Computed values

Q: What does GGA-PBEsol give for CaNa2SiO4 in P213 (compare: mixture)?
A: The V_PBEsol is 12.77 Å^3/atom and the PBEsol formation enthalpy ΔHf at 0 K is -2.505 eV per atom.
When it is measured, the volume is 13.08 Å³/atom (diffraction).

Q: What does GGA-PBEsol give for NiAs-type IrTe (compare: mixture)?
A: The V_PBEsol is 19.93 Å^3/atom and the PBEsol formation enthalpy ΔHf at 0 K is 0.087 eV per atom.
When it is measured, the volume is 18.09 Å³/atom (diffraction).